DFT results

crystal; space group; case; functional; result; expt.
zincblende ZnS(110) surface; No. 216; 11.4 Å film; PBE; electron affinity 3.56 eV; electron affinity 3.8 eV ((110) face, photoemission ionisation energy minus band gap)
alpha-CsPbBr3; -; -; PBE; "lattice constant a 6.006 Å; density 4.445 g/cm³; mean distance to the nearest neighbour 3.252 Å; mean distance from Br to its 2 nearest neighbours 3.003 Å"; "a = 5.874 Å (perovskite, high-temperature form); CsPbBr3 (orthorhombic, Pnma): density 4.87 g/cm³ (300 K)"